First-principles data

Task: estimate the PBEsol result for P$_2$Si$_2$TaV (space group P4mm, No. 99).
Answer: volume per atom 13.9 Å³ per atom

Q: What does PET-MAD-S 1.6 (machine-learned potential) give for AsRuSe (space group P2$_1$/c, No. 14)?
A: The volume per atom is 17.7 Å³ per atom.

Task: estimate the SevenNet-l3i5+D3(BJ) (machine-learned potential) result for 9R-SZn.
Answer: volume per atom 19.5 Å³ per atom
In experiments on SZn (8-layer polytype, P63mc), the volume is 19.71 Å³/atom (diffraction).

Q: What does r2SCAN give for C$_2$NbW (space group Pmm2, No. 25)?
A: The volume per atom is 11.0 Å³ per atom.

Task: estimate the optB88-vdW result for Pt$_2$S$_2$Te$_4$Zr (space group P3m1, No. 156) (+1.5% biaxial strain parallel to (0001)).
Answer: volume per atom 25.7 Å³ per atom

Task: estimate the HSE06 result for RhTiZn (space group C2/c, No. 15).
Answer: volume per atom 14.5 Å³ per atom

Task: estimate the PBEsol result for Co$_3$Nb (space group Fmmm, No. 69).
Answer: volume per atom 11.7 Å³ per atom

Q: What does PBEsol give for HfMn$_3$Ti$_2$V$_6$ (space group Immm, No. 71)?
A: The volume per atom is 13.3 Å³ per atom.